DFT results

cubic Al3Au [Fm-3m, No. 225] by PET-OMAD-S (machine-learned potential) -> volume 17 Å³ per atom
rhombohedral Cd2SeTe [R3m, No. 160], +2% equibiaxial strain in (0001) by PBEsol -> lattice constant a 4.540 Å, lattice constant c 21.43 Å, density 5.620 g/cm³, mean distance to the nearest neighbour 2.698 Å, shortest distance from Cd to its first shell of neighbours 2.640 Å, longest distance from Cd to its first shell of neighbours 2.815 Å
rhombohedral ZnMgTe2 [R3m, No. 160] by PET-MAD-S 1.6 (machine-learned potential) -> volume 31 Å³ per atom
tetragonal Au2SrSe4 [I4_1/a, No. 88] by LDA -> computed band gap 0.3 eV
trigonal Zn5SnS6 [P3m1, No. 156] by PBE -> density 4.033 g/cm³, mean distance to the nearest neighbour 2.385 Å, lattice constant a 3.869 Å, lattice constant c 20.26 Å, mean distance from the Sn site to its 4 nearest neighbours 2.794 Å
rhombohedral Mg2AsBr [R3m, No. 160] by PET-OMat-S+D3(BJ) (machine-learned potential) -> shear modulus (Hill average) 9.99 GPa, Young's modulus (Hill average) 26.89 GPa, elastic constant C11 61.84 GPa, elastic constant C12 38.33 GPa, elastic constant C13 13.47 GPa, elastic constant C33 32.97 GPa
tetragonal Co2IrRu [P4/mmm, No. 123], in the unit cell of TaIrCo2 by PBEsol -> magnetic moment 0.5 μB per atom
rhombohedral Zn2SSe [R3m, No. 160] by PBE -> density 4.600 g/cm³, mean distance to the nearest neighbour 2.388 Å, lattice constant a 3.951 Å, lattice constant c 19.37 Å, shortest distance from Zn to another atom 2.355 Å
rhombohedral Nb3BaO6 [R3m, No. 160], +0.5% uniaxial deformation along [0001] by PBEsol -> lattice constant a 12.14 Å, lattice constant c 2.868 Å, density 6.968 g/cm³, mean distance to the nearest neighbour 2.118 Å, shortest distance from Nb to its first shell of neighbours 2.062 Å, longest distance from Nb to its first shell of neighbours 2.193 Å; vs experiment: unstrained Nb3BaO6 (R3m): a = 11.433, c = 3.495 Å (diffraction)
monoclinic GeC [Pm, No. 6], -1% uniaxial deformation along [100] by optB88-vdW -> density of states within about 0.4 eV of the Fermi level 0.204 states/eV per atom
hexagonal Ni9Hf5Si4P3 [P-6, No. 174] by PBE -> lattice constant a 9.441 Å, lattice constant c 3.678 Å
monoclinic PtVTe4 [P2/m, No. 10], pressurized to 2 GPa by PBEsol -> volume 24 Å³ per atom
tetragonal Mo4W2NbHf [P4/mmm, No. 123] by PBEsol -> computed band gap 0.0 eV
tetragonal GeBi2S2Te2 [I-4m2, No. 119] by PET-MAD-S 1.6 (machine-learned potential) -> formation energy -0.1 eV per atom
orthorhombic LaScO3 [Pnma], +1% biaxial strain in the (001) plane by PBEsol -> lattice constant a 5.831 Å, lattice constant b 8.127 Å, lattice constant c 5.594 Å, density 5.809 g/cm³, mean distance to the nearest neighbour 2.152 Å, shortest distance from Sc to its first shell of neighbours 2.092 Å; vs experiment: LaScO3 (Pnma): a = 5.794, b = 8.095, c = 5.678 Å (295 K, on the paper's own axes); unstrained LaScO3 (perovskite, Pnma): density = 5.786 g/cm³ (from unit-cell volume)
rhombohedral Nb5CN4 [R-3m, No. 166], pressurized to 9 GPa by r2SCAN -> density of states within about 0.2 eV of the Fermi level 0.392 states/eV per atom
orthorhombic MoW [Imma, No. 74] by PET-MAD-S 1.6 (machine-learned potential) -> formation energy 0.0 eV per atom
tetragonal TiZrBa2O6 [P4/mmm, No. 123], -1.2% equibiaxial strain in (001) by PBEsol (remark: doubtful) -> hole mass (harmonic mean over directions) 1.177 m_e
TiRu3O8 [P2/m] by PBEsol -> formation energy -1.6 eV per atom
HgZnTe2 [P3m1] by PBEsol -> lowest optical phonon at the zone centre (negative if imaginary) 21.67 cm⁻¹
monoclinic Cu3TiO4 [P2/m, No. 10] by LDA+U -> magnetic moment 0.1 μB per atom
ZrMoN2 [P-6m2], -2% biaxial strain in the (10-10) plane by PBEsol -> volume 10 Å³ per atom
rhombohedral FeBi2ScO6 [R3, No. 146] by LDA (remark: not the ground state) -> magnetic moment 0.5 μB per atom
monoclinic InScN2 [C2/m, No. 12] by PET-MAD-S 1.6 (machine-learned potential) -> formation energy -1.1 eV per atom